Al5AsP2Sb2 [R3m, No. 160], R3m site ordering, fraction of unlike pairs = 43% by HSE06 => volume 24.3 Å³ per atom
B3ReU [P6_3/mmc, No. 194], uniaxial [11-20] strain of +0.8% by optB86b-vdW => volume 11.4 Å³ per atom [observed: unstrained B3ReU (P63/mmc): volume 11.40 Å³/atom (diffraction)]
NiAs-type MgSe [P6_3/mmc, No. 194] by r2SCAN => volume 20.6 Å³ per atom
F6LiTiTl [P312, No. 149] by r2SCAN => energy of formation -3.26 eV per atom
C2SSbZr4 [P-6m2, No. 187] by HISS => density of states within about 0.2 eV of the Fermi level 0.288 states/eV per atom
RhNi7 [Fm-3m], -2.4% biaxial strain in the (001) plane, other dimensions held by HSE06 => density of states within about 0.2 eV of the Fermi level 0.359 states/eV per atom, spin polarisation near the Fermi level -24.19 %, largest spin moment on one atom 1.169 μB
STe3Zn4 [Amm2, No. 38] by HSE06 => volume 27.8 Å³ per atom
PdSiTi [P-62m, No. 189] by PBEsol => energy of formation -0.89 eV per atom
CdPd6Sb [P4/mmm, No. 123] by PBEsol => volume 15.6 Å³ per atom
Al2Au2InP5 [C222_1, No. 20] by SevenNet-0 (machine-learned potential) => shear modulus (Hill average) 20.19 GPa, Young's modulus (Hill average) 55.93 GPa, Poisson's ratio (Hill average) 0.385, longitudinal speed of sound in a polycrystal 4.486 km/s, transverse speed of sound in a polycrystal 1.940 km/s, elastic Debye temperature 232.2 K
Ag7Ga2 [P-3m1, No. 164], uniaxial [0001] strain of -1% by TPSS => density of states within about 0.2 eV of the Fermi level 0.280 states/eV per atom
Cu4GeSi3Zr4 [Pm, No. 6], with the lattice vectors of Zr4Ir4Si3Ge by TM => density of states within about 0.4 eV of the Fermi level 0.464 states/eV per atom
C34H24O2 [C2/c, No. 15] by HSE06+D3(BJ) => computed smallest direct gap 1.739 eV
O3PdTe [P2_1/m, No. 11], under biaxial strain of +1% in the (001) plane by r2SCAN+rVV10 => volume 15.2 Å³ per atom
Co4FeIn5 [P4/mmm, No. 123] by r2SCAN => density 9.294 g/cm³, mean distance to the nearest neighbour 2.700 Å, lattice constant a 3.105 Å, lattice constant c 16.04 Å, mean distance from the In site to its 8 nearest neighbours 2.720 Å
As4MoNb [P2/m, No. 10], strained +2.25% in shear between [010] and [001] by HSE06 => computed band gap 0.00 eV
Sm2CoGe2 [C2/m] by PBE => lattice constant a 10.85 Å, lattice constant b 4.260 Å, lattice constant c 10.42 Å, β of the conventional cell 119.2 °
Hf2InSc4Tl [P4/mmm, No. 123], under biaxial strain of -0.75% in the (001) plane by HSE06 => volume 23.0 Å³ per atom
GeIr4La2Si3 [P-4m2, No. 115], under biaxial strain of -3.6% in the (001) plane by AM05 => density of states within about 0.2 eV of the Fermi level 0.599 states/eV per atom
Bi2TeI [R-3m], -2.4% biaxial strain in the (0001) plane by LDA (remark: doubtful: the gap is so narrow that the bands may be crossed or inverted) => computed band gap 0.11 eV
N2O8Sr2Zn [C2/m, No. 12] by HSE06 => computed smallest direct gap 5.444 eV
B2 PuSe by optB86b-vdW => spin polarisation near the Fermi level 91.54 %, largest spin moment on one atom 5.621 μB
L12-ordered CoPt3 by HSE06 => density of states within about 0.2 eV of the Fermi level 0.574 states/eV per atom, spin polarisation near the Fermi level 2.55 %, shear modulus (Hill average) 81.69 GPa, Young's modulus (Hill average) 218.3 GPa, elastic constant C11 285.1 GPa, elastic constant C12 190.7 GPa [observed: C11 297 GPa (L12 ordered (Cu3Au type), single crystal, 300 K, inelastic neutron scattering)]
ZnSe [R-3m] by vdW-DF-cx => volume 25.0 Å³ per atom [observed: ZnSe (F-43m): volume 22.76 Å³/atom (diffraction)]
Ga2HgSe2Te2 [P1, No. 1] by SevenNet-l3i5 (machine-learned potential) => lowest optical phonon at the zone centre (negative if imaginary) 36.16 cm⁻¹
AlAu3Ge4Sr2 [P-4m2, No. 115], under uniaxial strain of +1.6% in the [001] direction, other dimensions fixed by MS-B86bl => density of states within about 0.2 eV of the Fermi level 0.301 states/eV per atom
BaHg5Mg5Sr [Pmmm, No. 47] by r2SCAN => volume 25.9 Å³ per atom
Zr2CuAu3 [P4mm] by HSE06 (remark: doubtful: it includes the strain energy of another functional's geometry) => energy of formation -0.49 eV per atom
BiSc4Se3 [Cmmm, No. 65] by HSEsol (remark: doubtful: it includes the strain energy of another functional's geometry) => energy relative to the I4/mmm order -28.54 meV/atom
Ag4AuNiSn2 [Amm2, No. 38] by PBEsol => volume 17.3 Å³ per atom
CdSnSeTe, sheet, +1% biaxial strain in its plane by r2SCAN (remark: doubtful) => electron affinity 4.55 eV
r-BN, at a pressure of 4.5 GPa by LDA (remark: doubtful) => hole mass (harmonic mean over directions) 0.871 m_e